{"compound": "Al2O3", "space_group": "P6322", "method": "a learned potential, on a structure that the potential relaxed and DFT didn't", "volume by a learned potential, on a structure that it relaxed and DFT didn't [Å³ per atom]": 8.55, "formation energy by a learned potential, on a structure that it relaxed and DFT didn't [eV per atom]": -3.241, "energy above rivals by a learned potential, on a structure that it relaxed and DFT didn't [meV per atom]": 253, "experimental value": "Al2O3 (R-3c): volume 8.53 Å³/atom (diffraction); Al2O3 (α, R-3c): formation enthalpy -1669.8 kJ/mol (298 K)"}